{"compound": "PdCuCo10", "space_group": "P-6m2, #187", "method": "r²SCAN", "mean density of states in a window of roughly ±0.4 eV centred on E_F [states/eV per atom]": 0.762, "near-E_F spin polarization [%]": -65.07, "largest atomic spin magnetic moment [μB]": 1.973}
{"compound": "Zr2Te", "space_group": "Cmcm, #63", "system": "(010) in-plane biaxial strain of +3%, no out-of-plane cell relaxation", "method": "PBEsol", "mean density of states in a window of roughly ±0.2 eV centred on E_F [states/eV per atom]": 0.782, "E(ε) − E(0) [meV per atom]": 27.92, "mean in-plane stress σ_∥ (positive = tensile) [GPa]": 6.439}
{"compound": "Pd3S", "space_group": "Cmcm, #63", "system": "-1.5% [100] uniaxial strain", "method": "r²SCAN", "volume per atom [Å3/atom]": 15.8}
{"compound": "Y2Hf3TiRh6", "space_group": "I4mm", "method": "r²SCAN", "a [Å]": 4.524, "c [Å]": 20.90, "ρ_calc [g/cc]": 10.70, "mean nearest-neighbour distance [Å]": 2.764}
{"compound": "NbHfZnC", "space_group": "P2/m, #10", "method": "optB88-vdW", "remark": "doubtful: it includes the strain energy of another functional's geometry", "formation energy [eV atom⁻¹]": -0.53}
{"compound": "AgCuPd6Ca8", "space_group": "Fmm2, #42", "system": "-3% isotropic strain within the (100) plane", "method": "PBEsol", "mean density of states in a window of roughly ±0.4 eV centred on E_F [states/eV per atom]": 0.395, "E(ε) − E(0) [meV per atom]": 11.44, "mean in-plane stress σ_∥ (positive = tensile) [GPa]": -2.576}
{"compound": "SnSSe", "space_group": "Pmn21", "method": "B1WC", "calculated electronic band gap [eV]": 1.60, "experiment": "SnSSe (alloy, P-3m1): band gap = 1.59 eV (nanostructure, diffuse reflectance)"}
{"compound": "Ge2Sn2STe3", "space_group": "P4mm, #99", "method": "LAK", "formation energy [eV atom⁻¹]": -0.08}
{"compound": "MnGdSi", "space_group": "P4/nmm, #129", "system": "-1% isotropic strain within the (100) plane", "method": "r²SCAN", "mean density of states in a window of roughly ±0.2 eV centred on E_F [states/eV per atom]": 0.600, "near-E_F spin polarization [%]": -24.85, "largest atomic spin magnetic moment [μB]": 6.932}
{"compound": "AgIrLa", "space_group": "Imma, #74", "method": "HSE06", "lowest zone-center optical phonon frequency (negative if imaginary) [cm⁻¹]": 30.57}
{"compound": "chalcopyrite MgSiAs2", "space_group": "I-42d, #122", "system": "under +0.75% shear between [100] and [001]", "method": "PBEsol+D3", "calculated electronic band gap [eV]": 1.25, "experiment": "unstrained MgSiAs2 (I-42d): band gap = 1.83 eV"}
{"compound": "Al2CoMn", "space_group": "P4/mmm, #123", "method": "HSE06", "mean density of states in a window of roughly ±0.2 eV centred on E_F [states/eV per atom]": 0.278, "near-E_F spin polarization [%]": -27.42, "largest atomic spin magnetic moment [μB]": 3.744}
{"compound": "C30H20", "space_group": "P-1, #2", "system": "P = 2 GPa", "method": "rVV10", "remark": "doubtful: the cell isn't fully relaxed", "directional harmonic mean hole mass ⟨1/m_h*⟩⁻¹ [m_0]": 5.137}
{"compound": "SiGe4", "space_group": "R-3m, #166", "system": "P = 3 GPa", "method": "Tersoff (force field)", "volume per atom [Å3/atom]": 21.3}
{"compound": "MgCaGe", "space_group": "P-62m, #189", "system": "+1.6% [0001] uniaxial strain", "method": "r²SCAN", "average Poisson strain [%]": -0.283}
{"compound": "Al4As3Sb", "space_group": "R3m", "method": "r²SCAN", "directional harmonic mean hole mass ⟨1/m_h*⟩⁻¹ [m_0]": 0.278}